Simulation summary

Within revPBE+D3, zincblende copper(I) iodide is found to have a heat of formation of 0.0 eV atom⁻¹. Measurements on CuI (F-43m) find a formation enthalpy of -68.2 kJ/mol (298 K).
Within HSE06, L12 LuPd3 is found to have a heat of formation of -1.0 eV atom⁻¹.
Within r2SCAN-L, D024 TiPd3 (space group P63/mmc) is found to have a heat of formation of -0.6 eV atom⁻¹. Measurements on it find a formation enthalpy of -260 kJ/mol (powder, direct synthesis calorimetry).
BeAl6O10 (space group P21/c) was studied in r2SCAN+D4, where its heat of formation equals -3.3 eV atom⁻¹. As measured, BeAl6O10 (phase not stated) has a formation enthalpy of -3.4288 eV/atom (298 K).
brucite magnesium hydroxide (space group P-3m1, no. 164) was studied in revTPSS, where its heat of formation equals -1.7 eV atom⁻¹. Measurements on it find a formation enthalpy of -924.3 kJ/mol (at 298 K).
Within MS2, monoclinic SrHI3O9 (space group P21/c, no. 14) is found to have a heat of formation of -0.9 eV atom⁻¹.
Cs2HgSn3Se8 (space group P212121) was studied in r²SCAN, where its heat of formation equals -0.7 eV atom⁻¹.
ε-FeSi (space group P213) was studied in MACE-MPA-0 (a learned potential that was trained on PBE), at its own relaxed structure and not DFT's, where its heat of formation equals -0.5 eV atom⁻¹. As measured, FeSi (P213) has a formation enthalpy of -80.33 kJ/mol (298 K).
Within revPBE, calcite-type manganese carbonate is found to have a heat of formation of -1.3 eV atom⁻¹. In experiments on it, the formation enthalpy is -895 kJ/mol (MgCO3 type, 298 K).
Within PBE0, hexagonal Ba4Ge3S9Cl2 (space group P63, no. 173) is found to have a heat of formation of -1.6 eV atom⁻¹.
Within LAK, tetragonal Tl4PbTe3 (space group I4/mcm, no. 140) is found to have a heat of formation of -0.4 eV atom⁻¹.
Within PBEsol, cubic ErPt2 (space group Fd-3m, no. 227) is found to have a heat of formation of -1.1 eV atom⁻¹. When it is measured, the formation enthalpy is -323.3 kJ/mol, or -1.117 eV/atom (powder, direct synthesis calorimetry).
trigonal Na2SO3 (sodium sulfite) (space group P-3, no. 147) was studied in optB88-vdW, where its heat of formation equals -1.8 eV atom⁻¹. When it is measured, the formation enthalpy is -261.2 kcal/mol (291 K).
L12 Fe3Pt (space group Pm-3m) was studied in vdW-DF-cx, where its heat of formation equals 0.0 eV atom⁻¹.
PtHg2 (space group P4/mmm) was studied in BLYP, where its heat of formation equals 0.1 eV atom⁻¹. As measured, it has a formation enthalpy of -44.4 kJ/mol (quoted).
L12 TaRh3 was studied in BEEF-vdW, where its heat of formation equals -0.6 eV atom⁻¹.